Task: estimate the HSE06 result for Sc2In3YN6 [P3m1].
Answer: calculated band gap 2.39 eV

Q: What does r2SCANh+SOC give for LiHg$_2$InS$_4$ [No. 31]?
A: The calculated band gap is 1.82 eV.

Measurements on PbHfO3 (perovskite, Pbam) find a band gap of 3.4 eV (optical measurement).
Q: What does LDA give for PbHfO$_3$ [No. 99]?
A: The calculated band gap is 2.23 eV.

Q: What does HSEsol give for Ru$_3$Ir$_2$PdNi$_6$ [No. 25]?
A: The calculated band gap is 0.00 eV.